Crystal; Space group; System; Functional; Atomic volume [Å^3/atom]; experiment
half-Heusler HfPtGe; -; +1.2% axial strain in the [001] direction; DFT (LDA); 18.6; -
V₂CGe; P6₃/mmc; -; DFT (LDA); 11.3; -
fergusonite lanthanum orthoniobate; -; -0.8% axial strain in the [001] direction; DFT (r2SCAN); 13.9; unstrained LaNbO4 (C2/c): volume 13.85 Å³/atom (diffraction)
Cd₃Be₃Se₅Te; P3m1; -; DFT (r2SCAN); 23.7; -
TaZr₂Mn; Immm; -; HISS; 18.4; -
Cd₃PbTe₄; Pmm2; -; DFT (r2SCAN); 38.2; -
Pb3GeSe4; R-3m; -; PET-MAD-S 1.6 (machine-learned potential); 27.8; -
ordered Mo₀.₇₅W₀.₂₅O₃; Cm; -; PET-MAD-S 1.6 (machine-learned potential); 14.1; -
ordered Sn₀.₃₇₅Ge₀.₃₇₅Si₀.₂₅; Pmm2; -; DFT-PBEsol; 26.3; -
Hg₃NI₃; Pm; -; DFT (LDA); 28.9; -
Cs₃Ag₂Cl₂Br₃; I4/mmm; +2% axial strain in the [110] direction; rev-vdW-DF2; 37.8; -
Lu3FeSb; Pm-3m; -; OFR2; 23.9; -
tetragonal bismuth(III) oxyiodide; -; -; BEEF-vdW; 27.2; volume 24.34 Å³/atom (295 K, diffraction)
NbRuCuAl; F-43m; -; SevenNet-l3i5 (machine-learned potential); 14.5; -
Ti₃Au; P4/mmm; -1% isotropic strain within the (001) plane; HSE12s; 16.8; unstrained Ti3Au (Pm-3m): volume 17.83 Å³/atom (diffraction)
PbSn₂HgTe₄; P2/m; -; PET-OMat-S (machine-learned potential); 32.6; -
GaSb (gallium(III) antimonide); -; -; mBEEF; 29.2; -
CsBiF₄; P4/mmm; -; AM05; 19.0; -
TaNbW2B2; Pm; -; PET-OMat-S (machine-learned potential); 13.8; -
BaNiCuSi; P63mc; -; DFT-PBEsol; 19.9; -
chalcopyrite CuAlSe2; I-42d; +1.5% uniaxial strain along [110]; DFT-PBEsol; 21.4; unstrained CuAlSe2 (I-42d): volume 21.54 Å³/atom (diffraction)
Ta₂V₂WRu; P4mm; -; r²SCAN+SOC; 15.2; -
YTeH; P6₃/mmc; -; optPBE-vdW; 20.0; -
Rh₃Pt₆Zn₂Cd; C2/m; -; BLYP; 16.2; -
Rh₄Zn₃Al; I4/mmm; -; optPBE-vdW; 13.8; -
Al₄AsBi₃; Pmm2; -; DFT (LDA); 28.4; -
Sr3STe2; P-3m1; -; PET-OMat-S (machine-learned potential); 34.4; -
Mg₂ScPd₃; P4/mmm; +3% axial strain in the [110] direction; PET-OMAD-S (machine-learned potential); 16.4; -
CdI2-type vanadium(II) iodide; -; -; r²SCAN+rVV10; 32.2; -
Li2ScTlS2Se2; P1; -0.75% uniaxial strain along [010]; DFT (r2SCAN); 25.0; -
ordered Mg₀.₂₅Cd₀.₇₅S₀.₅Se₀.₅; R3m; +2% isotropic strain within the (0001) plane; hybrid DFT (HSE06); 21.5; -
MgPtP; P6̄m2; -; TM; 16.4; -